First-principles data

Task: estimate the r²SCAN result for ordered Ba₂NBr₀.₅I₀.₅ [R3̄m].
Answer: hole mass (harmonic mean over directions) 1.608 m_e

Task: estimate the HSE06 result for lead cobalt fluoride (PbCoF₄) [C2/m].
Answer: mean electron mass 1.23 m_e

Q: What does PBEsol give for strontium calcium selenide (Sr₂CaSe₃) [Cmcm] (+2.25% shear deformation between [001] and [010])?
A: The hole mass (harmonic mean over directions) is 0.334 m_e, the energy relative to the unstrained cell is 1.096 meV/atom and the shear stress is 0.546 GPa.

Q: What does HSE12 give for C₁₆H₄F₆P₂Se₂ [P1̄] (external pressure of 3 GPa)?
A: The calculated band gap is 1.87 eV.

Q: What does HSE06 give for CuV3O8 [C2/m] (+0.5% biaxial strain in the (010) plane) (remark: doubtful)?
A: The calculated band gap is 2.20 eV.

Task: estimate the PET-MAD-S 1.6 (machine-learned potential) result for lead mercury zinc selenide (Pb₂Hg₂ZnSe₅) [I4̄m2] (remark: without LO-TO splitting).
Answer: top optical phonon 191 cm-1

Q: What does r²SCAN-L give for intermetallic Li₃YBi₂ [P3̄m1]?
A: The density of states within about 0.2 eV of the Fermi level is 0.063 states/eV per atom.

Q: What does HSE06 give for magnesium zirconium telluride (MgZrTe₂) [P6₃/mmc] (external pressure of 0.5 GPa)?
A: The calculated band gap is 0.49 eV.

Task: estimate the HISS result for C2H5N3O3 [Cc] (at 2 GPa) (remark: doubtful).
Answer: hole mass (harmonic mean over directions) 3.338 m_e

Task: estimate the r²SCAN result for intermetallic Zr₅Ru₄In [P4/mmm] (+2.4% [100] uniaxial strain).
Answer: energy relative to the unstrained cell 7.855 meV/atom and uniaxial stress, positive in tension 5.458 GPa

Task: estimate the r²SCAN result for intermetallic Ca₅PdCu₄ [P4/mmm] (lattice fixed to that of Ca₅PdAg₄).
Answer: density of states within about 0.2 eV of the Fermi level 0.599 states/eV per atom

Q: What does GFN1-xTB (tight binding) give for GaAl4P5 [I-4m2]?
A: The bulk modulus is 67 GPa.

Q: What does PBEsol+SOC give for UPSe [P4/nmm] (+2.4% [001] uniaxial strain)?
A: The net moment is 0.54 μB/atom.
Experiment gives unstrained UPSe (I4/mmm) a saturation moment per atom of 0.3433 μB (5 K, spontaneous moment from easy-axis magnetisation).

Task: estimate the HSEsol result for lutetium lithium oxide (LuLiO₂) [P6₃/mmc].
Answer: calculated smallest direct gap 4.412 eV

Task: estimate the PBEsol result for willemite-type zinc orthogermanate.
Answer: volume 13.3 Å³/atom
Experiment gives Zn2GeO4 (R-3) a volume of 13.41 Å³/atom (diffraction).

Q: What does r²SCAN give for intermetallic Co₅Cu₂Al₇ [P4/mmm]?
A: The density of states within about 0.4 eV of the Fermi level is 0.382 states/eV per atom.

Task: estimate the vdW-DF-cx result for intermetallic TiWMoCo [Imm2] (lattice fixed to that of TiNbMoCo).
Answer: density of states within about 0.2 eV of the Fermi level 1.083 states/eV per atom, mean Fermi velocity 2.978 10⁵ m/s, spin polarisation near the Fermi level 9.24 % and largest spin moment on one atom 1.021 μB

Q: What does PBEsol+DMFT give for iron monoboride [P6̄m2]?
A: The largest lasting moment of a d shell in the paramagnet is 0.169 μB, the largest instantaneous moment of a d shell is 1.639 μB and the mass enhancement of the quasiparticles is 1.386.

Task: estimate the r²SCAN result for La₂PdZnAs₂O₂ [P4̄m2].
Answer: volume 18.8 Å³/atom

Q: What does rVV10 give for C₁₂H₁₂F₄CuN₂ [P1̄]?
A: The net moment is 0.03 μB/atom.

Task: estimate the r²SCAN+D3(BJ) result for hafnium tantalum selenide (HfTaSe₄) [P3̄m1] (under biaxial strain of +1.5% in the (0001) plane, other dimensions fixed).
Answer: density of states within about 0.2 eV of the Fermi level 0.404 states/eV per atom, energy relative to the unstrained cell 4.859 meV/atom and mean in-plane stress, positive in tension 2.280 GPa

Q: What does PBEsol give for CoNiAgCu [Pmm2]?
A: The elastic Debye temperature is 351.8 K.

Task: estimate the PBEsol result for BaAu2GeS2Se2 [P21212].
Answer: hole mass (harmonic mean over directions) 0.394 m_e

Q: What does r²SCAN give for ordered Si₀.₃₇₅Ge₀.₆₂₅O₂ [P1] (external pressure of 1.5 GPa)?
A: The mean electron mass is 0.45 m_e.

Task: estimate the HSE06 result for pyrite-type tin(IV) oxide [Pa3̄] (+1.12% shear deformation between [110] and [001]).
Answer: calculated band gap 2.64 eV
Experiment gives SnO2 (P42/mnm) a band gap of 3.6 eV (n-type).

Task: estimate the PBEsol result for Al₂NP [Pmn2₁].
Answer: elastic Debye temperature 584.3 K

Task: estimate the rev-vdW-DF2 result for α-stannous selenide [Pnma] (+0.75% [001] uniaxial strain).
Answer: volume 27.4 Å³/atom
In the lab, unstrained SnSe (Fm-3m) shows a volume of 27.27 Å³/atom (diffraction).

Q: What does OFR2 give for In₆N₄PAs [P3m1] (external pressure of 4 GPa)?
A: The volume is 18.1 Å³/atom.

Task: estimate the r²SCAN result for CrNb₂CN₂ [P3̄m1].
Answer: density 7.388 g/cm³, mean distance to the nearest neighbour 2.142 Å, lattice constant a 3.103 Å, lattice constant c 7.491 Å and mean distance from the Cr site to its 6 nearest neighbours 2.123 Å

Task: estimate the PET-OMat-S (machine-learned potential) result for RuCo₃Ge₃Si [R3].
Answer: lowest optical phonon at the zone centre (negative if imaginary) 129.7 cm⁻¹

Q: What does r²SCAN give for intermetallic Fe₃Cu₅ [P2/m]?
A: The density of states within about 0.4 eV of the Fermi level is 0.836 states/eV per atom and the largest spin moment on one atom is 3.030 μB.

Task: estimate the PBEsol result for a 2D form of ordered SnS₀.₅Se₀.₅.
Answer: ionization energy 4.27 eV